In2Na2TeSe3 (space group C2)
functional: B1WC
calculated smallest direct gap: 2.263 eV

HfS3 (space group P2_1/m)
functional: r2SCANh
calculated smallest direct gap: 2.055 eV
expt.: HfS3 (monoclinic ZrSe3-type, P21/m): smallest direct gap 2.3 eV (nanostructure, UV-vis-NIR absorption)

Pt2Ru4WTa (space group C2/m)
functional: r2SCAN+SOC
density of states within about 0.2 eV of the Fermi level: 0.667 states/eV per atom

1T-VSe2, +1.5% shear strain between [1-100] and [11-20]
functional: rVV10
lowest optical phonon at the zone centre (negative if imaginary): 134.7 cm⁻¹

TaNb2V2 (space group Cm)
functional: hybrid DFT (HSE06)
volume: 16.1 Å³ per atom

PbSn (space group R-3m), -1% uniaxial strain along [1-100]
functional: DFT (r2SCAN)
lowest optical phonon at the zone centre (negative if imaginary): 20.42 cm⁻¹

ScCsSe2 (space group R-3m)
functional: HSE03
calculated smallest direct gap: 2.729 eV

MoHf2CN2 (space group Imm2)
functional: DFT (PBEsol)
energy of formation: -1.18 eV per atom

Co2LaGeSi (space group I4mm)
functional: vdW-DF3-opt2
calculated band gap: 0.00 eV

orthorhombic tridymite (SiO2) (space group C222_1), -1% uniaxial strain along [001]
functional: DFT (PBEsol)
lowest optical phonon at the zone centre (negative if imaginary): 49.33 cm⁻¹

HgSn2PbTe4 (space group P2/m)
functional: DFT (r2SCAN)
density of states within about 0.4 eV of the Fermi level: 0.330 states/eV per atom

BaB2SiSe6 (space group P1)
functional: DFT (r2SCAN)
remark: doubtful
hole mass (harmonic mean over directions): 1.383 m_e

Al3GaScAs5 (space group Imm2)
functional: DFT (r2SCAN)
remark: without LO-TO splitting
top optical phonon: 386 cm⁻¹

zinc-blende CdSe (space group F-43m), +1% biaxial strain in the (110) plane
functional: hybrid DFT (HSE06)
calculated smallest direct gap: 1.421 eV
energy relative to the unstrained cell: 1.295 meV/atom
mean in-plane stress, positive in tension: 0.800 GPa
expt.: unstrained CdSe (sphalerite, F-43m): band gap 1.7 eV (300 K, direct)

NbWSi4 (space group P4/nmm)
functional: DFT (r2SCAN)
resistivity from phonons at 300 K (in the basal plane): 13.05 μΩ cm
resistivity from phonons at 300 K (along c): 64.47 μΩ cm
electron-phonon coupling constant λ: 0.214
electrons' mean free path at 300 K: 13.81 nm

AuSr2O2Br (space group R-3m)
functional: DFT (LDA)
mean electron mass: 0.61 electron masses

Ga2Mo2LaC (space group P4/mmm), on the lattice of LaMo2Si2C
functional: LDA (VWN)
density of states within about 0.2 eV of the Fermi level: 0.568 states/eV per atom

Ga2Fe2S5 (space group P-3m1)
functional: DFT (LDA)
remark: not the ground state
spin polarisation near the Fermi level: -59.08 %
largest spin moment on one atom: 3.009 μB

In3CuAs2S2 (space group P-4m2)
functional: HSE12s
remark: without LO-TO splitting
top optical phonon: 302 cm⁻¹

PdCs2O2 (space group Cmc2_1)
functional: DFT (PBEsol)
bulk modulus: 55 GPa

MgZnSe2 (space group R-3m)
functional: PBEsol on HSE06 bands with spin–orbit coupling
electron mobility at 300 K (mean over directions): 153.8 cm²/(V s)
electron mobility at 300 K (in the basal plane): 152.8 cm²/(V s)
electron mobility at 300 K (along c): 155.8 cm²/(V s)
electron mobility at 300 K (in the strained plane, on average): 154.3 cm²/(V s)
electron mobility at 300 K (normal to the strained plane): 152.8 cm²/(V s)
hole mobility at 300 K (mean over directions): 10.50 cm²/(V s)

SnZrS3Te (space group P3m1)
functional: vdW-DF2
calculated band gap: 0.00 eV

AgCuSrGeS3Se (space group P1)
functional: PET-OMat-S (machine-learned potential)
energy of formation: -0.73 eV per atom

ordered PbS0.4Se0.6 (space group I4/mmm)
functional: WC
remark: doubtful: the gap is so narrow that the bands may be inverted
hole mass (harmonic mean over directions): 0.114 m_e

ordered Ta2.5Nb1.5Au (space group Amm2)
functional: PET-OMat-S (machine-learned potential)
transverse speed of sound in a polycrystal: 1.708 km/s
elastic Debye temperature: 219.0 K

Hg4Zn2Se3S3 (space group P1)
functional: PET-OMAD-S (machine-learned potential)
volume: 24.6 Å³ per atom

SrLi2Na2P2 (space group R-3m)
functional: revPBE0
calculated smallest direct gap: 2.641 eV

CaLa2Te3 (space group P-3m1), +5.4% shear strain between [0001] and [1-100]
functional: DFT (PBEsol)
density of states within about 0.2 eV of the Fermi level: 0.486 states/eV per atom
energy relative to the unstrained cell: 13.64 meV/atom
shear stress: 2.555 GPa

Co2WAl (space group P4/mmm)
functional: DFT (PBEsol)
elastic Debye temperature: 518.9 K

BaSrTiSeS3 (space group P21)
functional: MACE-MPA-0 (machine-learned potential)
remark: doubtful: the cell and its end members may not have kept one structure
energy of mixing from BaSrTiS4 and BaSrTiSe4 in the P21/m structure: 3.929 meV/atom

HfAs2O6F2 (space group P-3m1)
functional: DFT (r2SCAN)
calculated band gap: 4.68 eV

ordered Mg0.2Zn0.8S (space group I-4m2)
functional: DFT (PBEsol)
hole mass (harmonic mean over directions): 0.435 m_e
shear modulus (Hill average): 29.68 GPa
Young's modulus (Hill average): 78.54 GPa
elastic constant C11: 124.3 GPa
elastic constant C12: 35.48 GPa